Within HSE06+D3, hexagonal Tl2O (thallous oxide) (P6_3/mmc, hexagonal) is found to have a volume per atom of 21.8 Å3/atom. Experimentally, Tl2O (R-3m) has a volume of 22.51 Å³/atom (diffraction).

rhombohedral Y3Zn4Te (R-3m, rhombohedral) was studied in r²SCAN, from the Fermi surface, where its average plasma frequency equals 3.05 eV.

SrInGa (P63/mmc) was studied in r2SCAN, where its magnetization M equals 0.00 μB per atom.

monoclinic ordered GeTe0.5S0.5 (Cm, monoclinic) was studied in r²SCAN with independent particles and HSE06's gap, where its maximum theoretical power conversion efficiency (PCE) of a solar absorber layer 100 nm thick equals 24.4 %.

Na3AgSn (P-6m2) was studied in r²SCAN+rVV10, where its magnetization M equals 0.00 μB per atom.

hexagonal LiRa3Au (P-6m2, hexagonal) was studied in r2SCAN, where its calculated energy band gap equals 0.00 eV.

Within r2SCAN, cubic Mg2RhAl (F-43m, cubic) is found to have a photon-energy span of the hyperbolic band of 0.00 eV, a CIELAB chroma of 13, a L* colour parameter of 67, an a* (+ red, − green) of 2, a yellowness (b*) of -12 and a smallest principal value of ħω_p of 6.69 eV.

Within PBE, tetragonal Sc2Nb3 (I4/mmm, tetragonal) is found to have a volume per atom of 20.3 Å3/atom.

Within r²SCAN+rVV10, rhombohedral Lu2CCl2 (R-3m, rhombohedral) is found to have a volume per atom of 20.0 Å3/atom.

Within r²SCAN, of the electrons alone, monoclinic CaBeB2O5 (C2, monoclinic) is found to have a birefringence magnitude of 0.105 and an optical refractive index of 1.690.

Within r2SCAN, trigonal RuB8O6 (P-3, trigonal) is found to have a volume per atom of 11.3 Å3/atom.

Within HSE06, orthorhombic KVO3 (potassium vanadium trioxide) (Pbcm, orthorhombic) is found to have a calculated energy band gap of 4.65 eV. Experiment gives KVO3 (Pbcm) a band gap of 3.1 eV (powder, 295 K, diffuse reflectance).

monoclinic CaAg2(CN)4 (P2/m, monoclinic) was studied in r2SCAN (remark: without LO-TO splitting), where its highest optical phonon frequency at Γ equals 2237 cm⁻¹.

Within r2SCAN, KCaCl3 (Pm-3m) is found to have an ε_elec from r2SCAN of 2.43.

trigonal AgScSe2 (P3m1, trigonal) was studied in r²SCAN+rVV10, where its volume per atom equals 23.5 Å3/atom.

rhombohedral MoSeS (molybdenum sulfoselenide) (R3m, rhombohedral) was studied in r²SCAN+rVV10, where its calculated density equals 5.90 g cm⁻³, its energy relative to the most stable decomposition products equals 4 meV/atom and its cohesive energy (E_coh) equals 4.80 eV atom⁻¹.

defect chalcopyrite cadmium gallium telluride (I-4, tetragonal) was studied in r2SCAN, where its calculated density equals 5.51 g cm⁻³, its energy relative to the most stable decomposition products equals -17 meV/atom and its cohesive energy (E_coh) equals 2.73 eV atom⁻¹. When it is measured, the density is 5.77 g/cm³ (defect chalcopyrite).

monoclinic TeI (tellurium(I) iodide) (C2/m, monoclinic) was studied in r²SCAN+D4, where its E_form equals 0.01 eV atom⁻¹. In experiments on TeI (α, P-1), the formation enthalpy is -7.91 kJ/mol, or -0.041 eV/atom (298.15 K, e.m.f.).

Within r2SCAN, monoclinic LuTiO3Cl (C2/m, monoclinic) is found to have a calculated density of 5.85 g cm⁻³ and an energy relative to the most stable decomposition products of -9 meV/atom.

triclinic NaI3Br3 (P1, triclinic) was studied in r2SCAN, where its ε_elec from r2SCAN equals 4.84.

Within r2SCAN, alpha-NaAlO2 (R-3m) is found to have a volume per atom of 9.4 Å3/atom.

monoclinic Ba2SmTaO6 (barium samarium tantalate) (C2/m, monoclinic) was studied in r2SCAN, where its calculated density equals 7.48 g cm⁻³ and its energy relative to the most stable decomposition products equals -61 meV/atom.

Sb2TeSe2 (P3m1) was studied in rev-vdW-DF2, where its E_form equals -0.21 eV atom⁻¹.

cubic Li2CuSb (F-43m, cubic) was studied in r2SCAN, where its E_form equals -0.47 eV atom⁻¹.